Simulation summary

zinc-blende Si$_{0.5}$Ge$_{0.5}$, +1.2% uniaxial strain parallel to [001]; GFN1-xTB (tight binding); calculated band gap: 0.30 eV [observed: Si0.5Ge0.5 (alloy, amorphous): optical gap 1.43 eV (film, hydrogenated a-Si,Ge:H, about 50 at.% Ge, magnetron sputtered, Tauc plot)]
KCsSe in P4/nmm, no. 129; r2SCAN+D3(BJ); calculated band gap: 2.53 eV
Al$_{4}$PAsSb$_{2}$ in P-4m2, no. 115; LDA; calculated band gap: 0.68 eV
PbAgBrCl$_{2}$ in Pm, no. 6; HSE06; calculated band gap: 3.58 eV
Hg$_{6}$S$_{3}$Se$_{2}$Te in P31m, no. 157; AM05+U; calculated band gap: 0.00 eV
3R-molybdenum(IV) selenide; PBE0; calculated band gap: 2.07 eV [observed: MoSe2 (3-layer polytype, R3m): optical gap 1.4 eV (nanostructure, 2 layers, 4 K, photoluminescence)]
delafossite InCuO2 in R-3m; GW (G0W0 from r2SCAN); calculated band gap: 1.67 eV
ordered Zr$_{0.5}$Ti$_{0.5}$Se$_{2}$ in P2/m, no. 10, -2% uniaxial strain parallel to [010]; mBEEF; calculated band gap: 0.00 eV
Al$_{3}$InP$_{3}$As in R3m, no. 160; HSE06; calculated band gap: 1.89 eV
Al4GaN5 in Immm, -1.2% biaxial strain in the (001) plane; r2SCAN; calculated band gap: 3.87 eV
InAgSSe in Cc, no. 9; LDA; calculated band gap: 0.17 eV
cadmium silicon diarsenide (CdSiAs$_{2}$) in P-4m2, no. 115; HSE06 (remark: doubtful); calculated band gap: 0.29 eV [observed: CdSiAs2 (chalcopyrite, I-42d): band gap 1.52 eV (300 K, direct, undoped)]
In$_{4}$ZnN$_{4}$S in R3m, no. 160, (0001) plane strained biaxially by +1%; HSE06; calculated band gap: 0.44 eV
InB4NAs4 in R3m; HSE06; calculated band gap: 1.00 eV
Al7As4Sb3 in R3m; r2SCAN+rVV10; calculated band gap: 0.93 eV [observed: Al7As4Sb3 (alloy, F-43m): band gap 1.64 eV (film, photocurrent spectrum)]
CH$_{2}$P$_{4}$ in P1, no. 1; LDA; calculated band gap: 0.88 eV
AuCuY$_{2}$ in Fm-3m, no. 225, constrained to the Y$_{2}$CuGa lattice; PBEsol; calculated band gap: 0.00 eV
VTlK$_{2}$Se$_{4}$ in I-42m, no. 121, +2% uniaxial strain parallel to [001]; HSE06; calculated band gap: 2.17 eV
Ni$_{4}$W in I4/m, no. 87, +2.4% uniaxial strain parallel to [110]; HSE06; calculated band gap: 0.00 eV
Bi$_{2}$Sb$_{2}$S$_{2}$TeSe$_{3}$ in Cm, no. 8; HSE06+D3(BJ); calculated band gap: 0.84 eV
dihafnium nitride (Hf$_{2}$N) in P-3m1, no. 164; LDA; calculated band gap: 0.00 eV
Ga$_{5}$In$_{2}$Sb$_{4}$As$_{3}$ in Cm, no. 8; SCAN; calculated band gap: 0.00 eV
Sn$_{4}$Ni$_{3}$ in C2/m, no. 12, [010]–[100] shear strain: +3.6%; r2SCAN; calculated band gap: 0.00 eV [observed: unstrained Sn4Ni3 (C2/m): band gap 0 eV (metallic, no gap)]
InGaN2 in Cm; evGW0@PBEsol; calculated band gap: 1.29 eV [observed: In0.5Ga0.5N (alloy, wurtzite, P63mc): band gap 1.75 eV (film, 295 K, optical absorption)]
1T-chromium ditelluride; LDA; calculated band gap: 0.00 eV
YPdSi2 in R-3m, on the lattice of YPdGe2; HSE06; calculated band gap: 0.00 eV
AlMg$_{2}$NaSe$_{4}$ in I-42m, no. 121; TASK; calculated band gap: 4.98 eV
boron nitride (BN) in P-6m2, no. 187; QSGW; calculated band gap: 7.06 eV [observed: optical gap 6.04 eV (deep-UV cryogenic micro-photoluminescence of the exciton)]
SnLu$_{4}$C$_{2}$Sb in P-6m2, no. 187; r2SCAN; calculated band gap: 0.00 eV
HgCdBeS$_{3}$ in Cm, no. 8; DD-r2SCANH; calculated band gap: 2.17 eV
Al4AsS3 in I4/mmm; HSEsol; calculated band gap: 0.00 eV
NiRuMoNb in P-1, no. 2; HSE06; calculated band gap: 0.00 eV